Computed values

PBE run on orthorhombic C2Cr2V [Cmcm, no. 63] finished: largest on-site spin moment = 0.000 μB
HSEsol run on hexagonal NbS4V [P-6m2, no. 187], biaxial ε∥ = -2.4%, (0001) plane finished: largest on-site spin moment = 1.056 μB
PBE run on cubic AgCs2F6Ti [Fm-3m, no. 225], lattice fixed to that of Rb2AgTiF6 finished: largest on-site spin moment = 0.712 μB
PBE+U run on orthorhombic Ag2AlCoF7 [Imma, no. 74] finished: largest on-site spin moment = 2.800 μB
HSE06 run on Bi2MnS4, free-standing 2D crystal finished: largest on-site spin moment = 4.479 μB
PBE run on normal spinel Fe2O4Ti finished: largest on-site spin moment = 3.502 μB; vs observed: Fe2O4Ti (phase not stated): ordered moment 4.2 μB (for Fe, 4.2 K)
PBE run on CuRh2O4 [Fd-3m], +1% biaxial strain in the (001) plane finished: largest on-site spin moment = 0.167 μB; vs observed: unstrained CuRh2O4 (tetragonally distorted spinel, I41/amd): ordered moment 0.56 μB (powder, for Cu, 4 K, neutron scattering)
WC run on orthorhombic FeHf2NbO8 [Cmm2, no. 35] finished: largest on-site spin moment = 3.956 μB
r2SCAN run on RbKMn2F10 [Pmc21] finished: largest on-site spin moment = 2.800 μB
PBE+U run on rhombohedral Al8Ca3Gd [R3m, no. 160] finished: largest on-site spin moment = 6.980 μB
PBE run on CrN [I4/mmm], +1% biaxial strain in the (001) plane finished: largest on-site spin moment = 2.127 μB; vs observed: unstrained CrN (phase not stated): ordered moment 2.36 μB (for Cr, 4.2 K, low-temperature distorted phase, neutron diffraction)
PBE+U run on Cs2VMo3O12 [C2] finished: largest on-site spin moment = 0.980 μB
PBE run on tetragonal CaGa2Ti2 [P4/nmm, no. 129], lattice fixed to that of CaTi2Pb2 finished: largest on-site spin moment = 1.352 μB
PBE run on tetragonal CuMnPTi [I4_1/amd, no. 141] finished: largest on-site spin moment = 2.590 μB
mBJ run on monoclinic FeLiO7P2 [P2_1, no. 4] (remark: not the ground state) finished: largest on-site spin moment = 4.258 μB; vs observed: ordered moment 4.6 μB (for Fe, at 1.5 K)
rev-vdW-DF2 run on cubic Cl2Mn [Fm-3m, no. 225] (remark: not the ground state) finished: largest on-site spin moment = 4.474 μB, total-energy difference E − E_R-3m = 275.4 meV per atom
PBE run on orthorhombic Co2In4Y5 [Pbam, no. 55] finished: largest on-site spin moment = 0.000 μB
LDA run on Cs4V2S5 [Cm] finished: largest on-site spin moment = 2.210 μB
revPBE run on orthorhombic Cd2MnO4 [Fmmm, no. 69], at 2.5 GPa finished: largest on-site spin moment = 2.218 μB
PBE+U run on monoclinic AgCoCsF4 [P2_1/c, no. 14] finished: largest on-site spin moment = 2.740 μB
r2SCAN run on Li3Fe2Si2O8 [Pc] finished: largest on-site spin moment = 3.990 μB
optB86b-vdW run on rutile NiF2 [P42/mnm], +1.6% biaxial strain in the (001) plane finished: largest on-site spin moment = 1.600 μB; vs observed: unstrained NiF2 (tetragonal, P42/mnm): ordered moment 2 μB (for Ni, 23 K)
PBE+U run on orthorhombic Ba2LaNi3O7 [Pmmm, no. 47] finished: largest on-site spin moment = 1.690 μB
r2SCAN run on tetragonal CsFe3O6Rb4 [I-42d, no. 122] finished: largest on-site spin moment = 3.850 μB